Crystal	Symmetry	System	Theory	Remark	Volume [Å³ per atom]	observed
Ga4NP2As	Amm2	at 8 GPa	GGA-PBEsol	-	17.0	-
WAl5	P6322	-	DFT-LDA	-	14.9	-
cubic GeTe	Fm-3m	-	rev-vdW-DF2	-	28.0	volume 27.16 Å³/atom (diffraction)
Ta2O5	Cmmm	+1% uniaxial strain along [010]	GGA-PBE	-	14.2	unstrained Ta2O5 (Pmmm): volume 12.73 Å³/atom (diffraction)
Hg3Zn2S3Se2	R3m	-	Stillinger-Weber (force field)	-	24.2	-
TbTe2	P4/nmm	-	SevenNet-0 (machine-learned potential)	-	29.4	-
Au2HgSn	P-6m2	at 2 GPa	DFT-LDA	-	21.3	-
Sc3AlSi	Pm-3m	-	PET-OMat-S (machine-learned potential)	-	24.7	-
Re3B	Cmcm	-2.25% biaxial strain in the (001) plane	DFT-LDA	-	11.9	unstrained Re3B (Cmcm): volume 12.21 Å³/atom (diffraction)
TiSi3O8	Cmmm	-0.8% biaxial strain in the (100) plane	PET-OMAD-S (machine-learned potential)	-	8.4	-
β-CsCl	-	-	r²SCAN	-	42.9	volume 43.24 Å³/atom (diffraction)
L10 PtZn	P4/mmm	+1% biaxial strain in the (001) plane	GGA-PBE	-	14.7	unstrained PtZn (P4/mmm): volume 14.40 Å³/atom (diffraction)
TaNbW2Mo2	Amm2	-1.6% biaxial strain in the (100) plane	GGA-PBEsol	-	15.8	-
CuAgBr2	R3m	-	SevenNet-l3i5 (machine-learned potential)	-	27.2	-
NaCuI2	P4/mmm	-	WC	-	26.4	-
TaNb3S8	P2/m	+0.75% biaxial strain in the (001) plane	MACE-MPA-0 (machine-learned potential)	doubtful: it relaxed to a cell whose proportions differ from the given one's by over 8%	20.5	-
CsPt2Te3	R-3m	-	LAK	-	35.2	-
Co2AgPd	P2/m	-	PET-OMat-S (machine-learned potential)	-	13.9	-
SnSi3O8	Imm2	-	SevenNet-0 (machine-learned potential)	-	9.1	-
fcc Au	-	-	GGA-PBE	-	17.9	volume 16.88 Å³/atom (293 K, diffraction)
TiO2	P42/nmc	at 4 GPa	GFN1-xTB (tight binding)	doubtful: it relaxed to a cell whose proportions differ from the given one's by over 8%	9.2	TiO2 (P42/mnm) at ambient pressure: volume 10.39 Å³/atom (diffraction)
In2PAs	P-4m2	-2% biaxial strain in the (100) plane	GFN1-xTB (tight binding)	-	26.7	-
Zr2PdNi	P4/mmm	-	GGA-PBEsol	-	17.0	-
SnSi2Ge3	I-4m2	+3% biaxial strain in the (001) plane	r²SCAN	-	24.4	-
TaNbSeSTe2	P3m1	-	rev-vdW-DF2	-	23.9	-
HgAlW2O8	C2/c	-	GGA-PBEsol	-	11.5	-
Zn2Cd2SeTe3	C2	-	r²SCAN	-	30.1	-
HfMo2	Fd-3m	+0.5% uniaxial strain along [110]	SevenNet-0 (machine-learned potential)	-	18.2	unstrained HfMo2 (Fd-3m): volume 17.97 Å³/atom (diffraction)
Ga2AlAs3	P3m1	-2.25% biaxial strain in the (0001) plane	GFN1-xTB (tight binding)	-	22.5	-
TaNb3N4	Imm2	+1.2% biaxial strain in the (001) plane	GGA-PBEsol	-	10.6	-
Nb3CoPd2Ge3	Amm2	-	SevenNet-0 (machine-learned potential)	-	15.6	-
Al2Pt	I4/mcm	-	r²SCAN	-	16.0	Al2Pt (Fm-3m): volume 17.20 Å³/atom (diffraction)